formula & symmetry & system & theory & remark & E$_{form}$ [eV/atom] & measured \\
\hline
CsKSe (cesium potassium selenide) & F$\bar{4}$3m & - & AM05 & doubtful: it includes the strain energy of another functional's geometry & -1.02 & - \\
orthorhombic WP & - & - & vdW-DF-cx & doubtful: it includes the strain energy of another functional's geometry & -0.41 & - \\
WC-type NbN & - & - & PW91 & doubtful: it includes the strain energy of another functional's geometry & -1.38 & NbN (phase not stated): formation enthalpy -56.2 kcal/mol (298 K) \\
Ga$_4$In$_4$SSe$_7$ & Pm & - & LDA & doubtful: it includes the strain energy of another functional's geometry & -0.53 & - \\
baddeleyite-type TiO2 & P21/c & - & PBE & - & -3.01 & TiO2 (P42/mnm): formation enthalpy -943.9 kJ/mol (298 K, CODATA review of thermochemical data) \\
B20 CoGe & P213 & - & LDA & - & -0.34 & - \\
RhNi4 & Immm & - & MACE-MPA-0 (machine-learned potential) & - & 0.03 & - \\
GaAl$_3$Sb$_4$ (gallium aluminum antimonide) & Amm2 & - & revPBE & doubtful: it includes the strain energy of another functional's geometry & -0.18 & - \\
BiYCd$_2$O$_4$Br$_2$ & Pm & - & r²SCAN & doubtful: it includes the strain energy of another functional's geometry & -1.87 & - \\
Pb$_5$SeTe$_4$ & I4/mmm & - & PBE & doubtful: it includes the strain energy of another functional's geometry & -0.42 & - \\
Pt4Se7Te & Cm & sheet, 1 layer & PBE+D3(BJ) & - & -0.28 & - \\
SrPbZrHfO6 & I-4 & - & SevenNet-0 (machine-learned potential) & - & -2.94 & - \\
InGaS$_3$ (indium gallium sulfide) & R3c & - & PW91 & - & -0.50 & - \\
TiHfN$_2$Cl$_2$ & Pmm2 & - & PBE+D3(BJ) & - & -1.76 & - \\
intermetallic CoCu$_2$ & I4/mmm & - & PBEsol & - & 0.13 & - \\
B3 BeS & - & - & PBE & - & -1.07 & formation enthalpy -56.1 kcal/mol, or -1.22 eV/atom (sphalerite, powder) \\
lautite (CuAsS) & - & - & PBEsol & - & -0.19 & formation enthalpy -64.3 kJ/mol, or -0.222 eV per atom (at 298 K, by electromotive force measurements) \\
Cu2NF & P-4m2 & - & r²SCAN & doubtful & -0.29 & - \\
In$_2$BPSb$_2$ & P3m1 & - & PET-OMat-S (machine-learned potential) & - & 0.21 & - \\
SnPb$_3$Ge$_2$P$_6$ & P31m & - & r²SCAN & doubtful: it includes the strain energy of another functional's geometry & 0.05 & - \\
Pt3NiSi4 & P21/m & - & r²SCAN+rVV10 & doubtful: it includes the strain energy of another functional's geometry & -0.63 & - \\
Si5C2Ge3 & I-4m2 & - & PET-OMAD-S (machine-learned potential) & - & 0.25 & - \\
intermetallic Ni$_3$Ag & Pm$\bar{3}$m & - & PBEsol & - & 0.22 & - \\
CsRb$_3$Ga$_4$S$_8$ (cesium rubidium gallium sulfide) & C2 & - & WC & doubtful: it includes the strain energy of another functional's geometry & -1.05 & - \\
Cu$_2$Sn$_4$CdCaO$_8$ & I4mm & - & PBE+D3(BJ) & - & -1.23 & - \\
WMo$_3$O$_{12}$ (tungsten molybdenum oxide) & Pm & - & r²SCAN & doubtful: it includes the strain energy of another functional's geometry & -2.11 & - \\
GeSiO$_4$ & P2$_1$/c & - & r²SCAN & doubtful: it includes the strain energy of another functional's geometry & -2.37 & - \\
intermetallic RhCo & P$\bar{6}$m2 & - & LDA & doubtful: it includes the strain energy of another functional's geometry & 0.09 & - \\
ScAl$_5$In$_2$N$_8$ (scandium aluminum indium nitride) & P2/m & - & PBEsol & - & -0.99 & - \\
MgHgI4 & P21/m & - & revPBE+D3 & - & -1.01 & - \\
intermetallic MnFe$_5$ & C2/m & - & PBEsol & - & 0.04 & - \\
GeCSn$_{14}$ & F$\bar{4}$3m & - & PET-MAD-S 1.6 (machine-learned potential) & - & 0.22 & - \\